First-principles data

Experiment gives unstrained CdAl2Se4 (I-4) a band gap of 3.08 eV (13 K, optical energy gap). At the r²SCAN+D3(BJ) level, thiogallate-type cadmium aluminum selenide (+0.8% biaxial strain in the (001) plane) shows a computed minimum direct band gap of 2.620 eV.
At the PBEsol level, ordered In0.5Sc0.5N [Pmc2_1] shows a computed minimum direct band gap of 2.196 eV.
According to HSE06, Y2Si2O7 (yttrium pyrosilicate) [Fd-3m] has a computed minimum direct band gap of 6.806 eV.
According to WC, Al2YLaO6 [P4/mmm] has a computed minimum direct band gap of 3.480 eV.
When LiGaTe2 (chalcopyrite, I-42d) is measured, the band gap is 2.31 eV. At the HSE06 level, LiGaTe2 (lithium gallium telluride) [I4/mcm] shows a computed minimum direct band gap of 0.829 eV.
According to HSE06+D3, C14H12Cl6Si2 [P-1] (+1.5% biaxial strain in the (001) plane) has a computed minimum direct band gap of 5.266 eV.
According to revPBE0, C6H5N3OTe [P2_1] (at 6 GPa) has a computed minimum direct band gap of 3.031 eV.
According to r²SCAN, Ag3BrI2 [Imm2] has a computed minimum direct band gap of 1.654 eV.
At the MS0 level, C9H9ClO3 [P2_1] (at 2 GPa) shows a computed minimum direct band gap of 3.350 eV.
According to HSE06, Ba2SnAsBi [Cmc21] has a computed minimum direct band gap of 0.442 eV.
At the r²SCAN+D3(BJ) level, KAlTe2 [Cccm] shows a computed minimum direct band gap of 2.260 eV.
At the HSE06 level, Ge3O4 [Pbam] (+3.38% shear strain between [100] and [010]) shows a computed minimum direct band gap of 2.307 eV.
At the HSE06+D3(BJ) level, C6N4 (tetracyanoethylene) [P2_1/c] shows a computed minimum direct band gap of 3.279 eV, a Hill shear modulus of 4.64 GPa, a Hill Young's modulus E_H of 11.61 GPa and a polycrystalline Poisson's ratio ν (Hill average) of 0.251.
According to CAM-B3LYP, ZrS2Br2 [C2/m] has a computed minimum direct band gap of 5.336 eV.
At the DD-RSH-CAM level, LiAlO2 (lithium aluminum oxide) [P6_3/mmc] shows a computed minimum direct band gap of 7.653 eV.
At the HSE06+D3 level, SnHf2S2Se4 [P3m1] (at 2 GPa) shows a computed minimum direct band gap of 2.012 eV and an orientationally averaged effective hole mass (harmonic average) of 0.280 m₀.
At the HSE12s level, Pb5SnSe5Te [P3m1] shows a computed minimum direct band gap of 0.619 eV.
According to HSE06+D3(BJ), C18H18Br2N2O2 [P-1] (at 1 GPa) has a computed minimum direct band gap of 4.400 eV and an orientationally averaged effective hole mass (harmonic average) of 2.877 m₀.
At the QSGW level, CsNa2As [Fm-3m] shows a computed minimum direct band gap of 2.119 eV.
At the HSE06+D3 level, ZnYPSe [R-3m] shows a computed minimum direct band gap of 1.667 eV.
At the PBE0 level, As4GeS8 [F-43m] (at 3 GPa) shows a computed minimum direct band gap of 2.853 eV and a median of the energy distribution of optical transitions of 5.216 eV.
According to HSE06, C4H7BrINS2 [Cc] has a computed minimum direct band gap of 3.669 eV.
At the TASK level, PbPdHf [F-43m] shows a computed minimum direct band gap of 1.615 eV.
According to LDA, a two-dimensional (2D) nanosheet of ordered GeSe0.5Te0.5 (-1.5% uniaxial strain along a shortest lattice vector) has a computed minimum direct band gap of 0.636 eV.